Computed values

Crystal; Space group; Case; Theory; Remark; Result; observed
SnSi3CGe3; Cm; +2% uniaxial strain along [100]; GFN1-xTB (tight binding); -; volume 20.3 Å³ per atom; -
RbGaO2; Fd-3m; +2% biaxial strain in the (001) plane; DFT-LDA; -; volume 17.9 Å³ per atom; -
Ge2Sc2Te5; P-3m1; P-3m1 order with 14% unlike pairs; optB88-vdW; doubtful: it includes the strain energy of another functional's geometry; energy relative to the P-3m1 order with 29% unlike pairs -12.16 meV/atom; -
indium monosulfide; Pnnm; -; r2SCAN meta-GGA; -; "lattice constant a 4.707 Å; lattice constant b 10.66 Å; lattice constant c 3.963 Å; density 4.907 g/cm³; mean distance to the nearest neighbour 2.525 Å; shortest distance from In to another atom 2.525 Å"; a = 4.443, b = 10.642, c = 3.94 Å (diffraction, on the paper's own axes), density 5.18 g/cm³
Ti2Cl3I3; Amm2; -; r2SCAN meta-GGA; doubtful; "density of states within about 0.2 eV of the Fermi level 0.295 states/eV per atom; spin polarisation near the Fermi level 10.52 %"; -
half-Heusler yttrium platinum antimonide; -; -; DFT (PBEsol); -; hole mass (harmonic mean over directions) 0.095 m_e; -
Si2GeO6; C222; at 10 GPa; PET-OMat-S (machine-learned potential); -; volume 13.7 Å³ per atom; -
Fe3Co2Mn; P-3m1; -; DFT (PBE); -; volume 11.5 Å³ per atom; -
PtCuGa; F-43m; -; DFT (PBEsol); -; lowest optical phonon at the zone centre (negative if imaginary) 121.1 cm⁻¹; -
bismuth telluride; R-3m; -; MS2; -; calculated band gap 0.25 eV; band gap 0.13 eV (trigonal)
HfNbO4; Pmn21; -; PET-OMat-S (machine-learned potential); -; volume 12.6 Å³ per atom; -
Zr3Ag3Au2; Pmm2; -; DFT-LDA; doubtful: it includes the strain energy of another functional's geometry; energy of formation -0.18 eV per atom; -
TiSi3O8; P-4m2; at 6 GPa; optB88-vdW; -; calculated band gap 4.32 eV; -
K2TaNbO6; Fm-3m; -; SevenNet-0 (machine-learned potential); -; bulk modulus 175 GPa; -
stannite CZTSe; -; -1.6% biaxial strain in the (001) plane; SevenNet-0 (machine-learned potential); -; volume 23.7 Å³ per atom; unstrained Cu2ZnSnSe4 (I-42m): volume 22.93 Å³/atom (diffraction)
lithium aluminum disulfide; P3m1; -; DFT-LDA; doubtful; hole mass (harmonic mean over directions) 0.890 m_e; -
Pb2Si6C7Ge; P3m1; -; rVV10; -; density of states within about 0.4 eV of the Fermi level 0.137 states/eV per atom; -
KSrHfBiO6; F-43m; -1.5% biaxial strain in the (111) plane; DFT (PBE); -; calculated band gap 1.41 eV; -
PtCo3Ge2Si2; Pm; +2% uniaxial strain along [001]; r2SCAN meta-GGA; -; calculated band gap 0.00 eV; -
PbTiO2S; P4mm; -; AM05; -; energy of formation -1.90 eV per atom; -
CoFe2; Fmmm; -2% biaxial strain in the (001) plane; r2SCAN meta-GGA; -; "density of states within about 0.2 eV of the Fermi level 0.418 states/eV per atom; mean Fermi velocity 5.494 10⁵ m/s; spin polarisation near the Fermi level -38.99 %; largest spin moment on one atom 2.705 μB"; -
rock-salt HfN; Fm-3m; -; PBE+SOC; -; "density of states within about 0.2 eV of the Fermi level 0.309 states/eV per atom; mean Fermi velocity 10.47 10⁵ m/s"; -
WNbS4; -; free-standing 2D crystal; DFT (PBE); -; work function 5.89 eV; -
CoPdSi2; P21/m; on the lattice of PtPdSi2; DFT (PBE); -; "mean distance to the nearest neighbour 2.392 Å; mean distance from the Co site to its 10 nearest neighbours 2.623 Å"; -
Ag2TlCrF6; P4/mnc; -; PBE+U; -; volume 16.7 Å³ per atom; -
InGaAlP3; Cm; -; DFT (PBE); -; "shortest distance from Ga to its first shell of neighbours 2.384 Å; longest distance from Ga to its first shell of neighbours 2.408 Å"; -
Hf5CN4; R-3m; +3% biaxial strain in the (0001) plane; DFT (PBEsol); -; "density of states within about 0.2 eV of the Fermi level 0.296 states/eV per atom; mean in-plane stress, positive in tension 14.63 GPa"; -
Ba3ZrTi2Se9; P4mm; -2.4% biaxial strain in the (100) plane; SevenNet-0 (machine-learned potential); -; volume 27.4 Å³ per atom; -
Cr2PI; Pmn21; +2% uniaxial strain along [001], other dimensions held; DFT-LDA; -; net moment 0.00 μB per atom; -
WO2; P21/c; -; DFT (PBEsol); -; volume 9.9 Å³ per atom; volume 11.09 Å³/atom (diffraction)
CaHfCu7Hg3; Pm; -; DFT (PBEsol); -; volume 16.3 Å³ per atom; -
Cu2PF; P-4m2; -; PW91; -; calculated band gap 0.00 eV; -